Calculated properties

[r2SCAN+rVV10] TbIG (terbium iron garnet) (remark: 4f moments left out): spin moment per Fe atom = 3.82 μB
[r2SCANh] L12 Fe3Pt (space group Pm-3m): spin moment per Fe atom = 3.27 μB, spin moment per Pt atom = 0.34 μB; vs experiment: ordered moment = 2.7 μB (ordered fcc, for Fe), ordered moment = 0.5 μB (ordered fcc, for Pt)
[HSEsol] RbFeMo2O8 (space group P-3m1): spin moment per Fe atom = 4.05 μB; vs experiment: RbFeMo2O8 (P-3): ordered moment = 3.9 μB (for Fe, 2 K, neutron diffraction)
[optB88-vdW] kagome Fe3Sn2 (space group R-3m): spin moment per Fe atom = 2.13 μB; vs experiment: ordered moment = 2.02 μB (rhombohedral, for Fe, 4.2 K)
[HSEsol] orthorhombic terbium orthoferrite (space group Pnma) (remark: 4f moments left out): spin moment per Fe atom = 3.94 μB; vs experiment: ordered moment = 4.8 μB (for Fe, 97 K)
[revTPSS] siderite (iron carbonate): spin moment per Fe atom = 3.35 μB; vs experiment: ordered moment = 5 μB (calcite type, for Fe, neutron diffraction)
[BLYP] holmium orthoferrite perovskite (remark: 4f moments left out): spin moment per Fe atom = 3.01 μB; vs experiment: ordered moment = 4.6 μB (for Fe, neutron diffraction)
[HSEsol] PbFe12O19 (space group P63/mmc): spin moment per Fe atom = 3.97 μB, spin moment per O atom = 0.39 μB